Computed values

formula & space group & case & observed & functional & remark & result \\
\hline
Hf$_{2}$Ti$_{2}$Fe$_{3}$Ir & P4mm, #99 & SL with (m, n) = (2, 2) & - & PBEsol+SOC & doubtful & DOS within ~0.4 eV of E$_{F}$ 0.693 states/eV per atom \\
L12 MnNi$_{3}$ & - & - & saturation moment per atom 1.1 μB (Cu3Au type, 0 K, ordered) & DFT (PBEsol) & - & magnetic moment 1.13 μB/atom \\
Mg$_{2}$LiY & P4/mmm, #123 & SL with (m, n) = (4, 4) & - & DFT (PBEsol) & - & calculated band gap 0.00 eV \\
MnCu$_{5}$ & Amm2, #38 & - & - & PBEsol+DMFT & not the ground state & maximum long-time d-shell magnetic moment in the paramagnetic phase 3.502 μ_B; largest instantaneous d-electron local moment 3.644 μ_B \\
ReB & I41/amd & - & - & MACE-MPA-0 (machine-learned potential) & - & formation enthalpy -0.10 eV atom⁻¹ \\
CrRu2Zn2 & I4/mmm & - & - & HSE06 hybrid DFT & - & calculated band gap 0.00 eV \\
CrB-type YSi & - & - & - & r2SCAN meta-GGA & - & DOS within ~0.4 eV of E$_{F}$ 0.493 states/eV per atom \\
phi-AgIn$_{2}$ & I4/mcm, #140 & - & - & vdW-DF-cx & - & DOS within ~0.4 eV of E$_{F}$ 0.398 states/eV per atom \\
Mg4Ag6InHg & P2/m & 1 + 1 superlattice & - & MACE-MPA-0 (machine-learned potential) & - & volume 18.9 Å³ per atom \\
Cs$_{2}$NiRhS$_{4}$ & P2/m, #10 & SL with (m, n) = (1, 1) & - & HSE06 hybrid DFT & - & largest local spin magnetic moment μ$_{spin}$ 1.290 μ_B \\
B4 ZnO & - & - & volume 11.90 Å³/atom (298 K, diffraction) & DFT (PBEsol) & - & volume 11.8 Å³ per atom \\
LaLuK$_{2}$F$_{8}$ & P4/mmm, #123 & SL with (m, n) = (2, 2) & - & HSE06 hybrid DFT & - & onset of the high-absorption region (α ≥ 10/μm) 9.675 eV; reflectance at 589 nm 3.994 %; 589 nm refractive index 1.500; extinction coefficient at 589 nm 0.000; 193 nm refractive index 1.587; extinction coefficient at 193 nm 0.000 \\
Li3AgH4Se2S2 & P1 & 1 + 1 superlattice & - & r2SCAN meta-GGA & - & harmonic mean of the directional hole effective masses 0.881 m_e \\
ordered Sr$_{0.5}$Ca$_{0.5}$NiSnGe$_{2}$ & Aem2, #39 & SL with (m, n) = (2, 2) & - & r2SCAN meta-GGA & - & average distance from Ca to its 17 nearest neighbors 3.401 Å \\
ordered In$_{0.5}$Al$_{0.5}$Sb & P6$_{3}$mc, #186 & - & - & SevenNet-0 (machine-learned potential) & - & formation enthalpy -0.05 eV atom⁻¹ \\
Mn$_{4}$FeCoNi$_{2}$ & Pmmm, #47 & SL with (m, n) = (1, 1) & - & r2SCAN meta-GGA & - & magnetic moment 2.15 μB/atom \\
MgAlY6C2 & P4/mmm & 1 + 1 superlattice & - & MACE-MPA-0 (machine-learned potential) & - & formation enthalpy -0.35 eV atom⁻¹ \\
marcasite-type RuN$_{2}$ & - & - & - & HSE06 hybrid DFT & - & DOS within ~0.4 eV of E$_{F}$ 0.247 states/eV per atom \\
ordered YSn$_{0.5}$Ge$_{0.5}$ & C2/m, #12 & SL with (m, n) = (4, 4) & - & r2SCAN meta-GGA & - & average distance from Ge to its 9 nearest neighbors 3.015 Å; average distance from Sn to its 9 nearest neighbors 3.128 Å \\
MnAsTe$_{2}$ & R$\bar{3}$m, #166 & SL with (m, n) = (1, 1) & - & TM & - & formation enthalpy 0.11 eV atom⁻¹ \\
CrFe$_{2}$Ru & I$\bar{4}$m2, #119 & - & - & DFT-LDA & - & DOS within ~0.4 eV of E$_{F}$ 1.451 states/eV per atom; largest local spin magnetic moment μ$_{spin}$ 0.000 μ_B \\
ordered KSn$_{0.5}$Ge$_{0.5}$As$_{0.5}$Sb$_{0.25}$P$_{0.25}$ & Cm, #8 & SL with (m, n) = (1, 1) & - & DFT (PBEsol) & - & formation enthalpy -0.30 eV atom⁻¹ \\
Ge2SeTe & Pm & - & - & HSE06 hybrid DFT & - & 50th-percentile optical transition energy 3.027 eV \\
CsBiTe$_{2}$ & R3m, #160 & - & - & r2SCAN meta-GGA & - & volume 41.6 Å³ per atom \\
NaLiTa2O6 & R3 & 1 + 1 superlattice & - & HSE06 hybrid DFT & - & calculated band gap 5.00 eV \\
GeZrO$_{3}$ & R3m, #160 & - & - & r2SCAN meta-GGA & - & formation enthalpy -2.66 eV atom⁻¹ \\
Hf$_{4}$CuZnGa$_{2}$ & R$\bar{3}$m, #166 & - & - & optB88-vdW & doubtful: it includes the strain energy of another functional's geometry & formation enthalpy -0.24 eV atom⁻¹ \\
MgLa$_{2}$CN & Cmme, #67 & SL with (m, n) = (2, 2) & - & r2SCAN meta-GGA & - & volume 20.4 Å³ per atom \\
anti-NiAs-type NbN & - & - & - & r2SCAN+rVV10 & - & DOS within ~0.4 eV of E$_{F}$ 0.193 states/eV per atom \\
ordered Sn$_{0.5}$Ge$_{0.5}$O$_{2}$ & Cmmm, #65 & - & - & HSE06 hybrid DFT & - & formation enthalpy -1.69 eV atom⁻¹ \\
ordered CrCoAl$_{0.5}$Ga$_{0.5}$ & Aem2, #39 & SL with (m, n) = (2, 2) & - & DFT (PBEsol) & - & DOS within ~0.4 eV of E$_{F}$ 0.914 states/eV per atom; electron spin polarization in an energy window around E$_{F}$ 2.95 %; largest local spin magnetic moment μ$_{spin}$ 0.115 μ_B \\
rock-salt HgTe & Fm$\bar{3}$m, #225 & - & HgTe (F-43m): volume 33.85 Å³/atom (diffraction) & PET-OMat-S (machine-learned potential) & - & volume 29.1 Å³ per atom \\